zinc-blende GeSi, +1% biaxial strain parallel to (110) | LDA | computed smallest direct gap: 1.367 eV
S2Sn5Te3 (Cm, monoclinic) | PET-OMat-S (machine-learned potential) (remark: without LO-TO splitting) | highest zone-center phonon frequency: 209 cm-1
silver germanide (Ag5Ge) (C2/m, monoclinic) | r²SCAN | mean distance from the Ag site to its 12 nearest neighbours: 2.911 Å
Mn3Si (trimanganese silicide) (Pm-3m, cubic) | HSE06 (remark: doubtful) | volume: 15.7 Å³/atom; vs measured: Mn3Si (Fm-3m): volume 11.67 Å³/atom (diffraction)
InGa4AsBi4 (R3m) | r²SCAN | volume: 31.4 Å³/atom
Al2As5In4P (P3m1, trigonal) | GGA-PBEsol | computed band gap: 0.31 eV
calcite (calcium carbonate), P = 2.5 GPa | HSE06 | computed band gap: 7.16 eV
intermetallic Ti2VMo2 (R-3m, rhombohedral) | r²SCAN | computed band gap: 0.00 eV
As2BrCClSr2 (Cm, monoclinic) | optB88-vdW | volume: 29.8 Å³/atom
In2MnZnF6 (Fm-3m), -1% biaxial strain in the (110) plane | MACE-MPA-0 (machine-learned potential) | volume: 15.4 Å³/atom
CPb5SiSn (I-4, tetragonal) | HSE12s | density of states within about 0.4 eV of the Fermi level: 0.180 states/eV per atom
TiSi3C4 (Amm2), +2% biaxial strain in the (001) plane | HSE06 | computed band gap: 2.33 eV
chalcopyrite zinc tin phosphide | HSE06 | computed smallest direct gap: 1.682 eV; vs measured: band gap 1.67 eV (295 K, band-to-band photoluminescence)
1T-titanium ditelluride, [1-100]–[11-20] shear strain: +4.5% | LDA (remark: without LO-TO splitting) | highest zone-center phonon frequency: 279 cm-1
sodium palladium hydride (Na2PdH6) (Fm-3m, cubic), +3% [001] uniaxial strain, lateral dimensions fixed | DD-r2SCANH | computed band gap: 5.11 eV
intermetallic Li3Ga (Fm-3m, cubic) | MACE-MPA-0 (machine-learned potential) | formation energy: -0.22 eV/atom
TiFeCoGa (F-43m), on the lattice of TiFeCoAl | TPSS | net magnetic moment: 0.00 μB/atom
CaSnTi2O6 (Amm2) | mBJ | computed smallest direct gap: 2.112 eV
titanium gallium nitride (Ti2GaN) (P63/mmc, hexagonal) | HSE06 (remark: doubtful: it includes the strain energy of another functional's geometry) | formation energy: -1.30 eV/atom
TaIrSi (F-43m), -2.25% biaxial strain in the (001) plane | BLYP | volume: 17.9 Å³/atom; vs measured: unstrained TaIrSi (Pnma): volume 14.64 Å³/atom (diffraction)
silver gold sulfide (AgAuS) (P21/m, monoclinic) | HSE06+D3(BJ) | volume: 21.3 Å³/atom
Ba2CdTeO6 (R-3) | r²SCAN (remark: without LO-TO splitting) | highest zone-center phonon frequency: 726 cm-1; vs measured: Ba2CdTeO6 (Fm-3m): highest zone-centre phonon 745 cm⁻¹ (powder, Raman)
gold vanadium telluride (Au3VTe4) (P-43m, cubic) | LDA | hole mass (harmonic mean over directions): 0.256 m_e
SSeZn2 (I-42d, tetragonal), ε_biax = +1% in the (110) plane, all other strains zero | HSE06 | lowest optical phonon at the zone centre (negative if imaginary): 81.36 cm⁻¹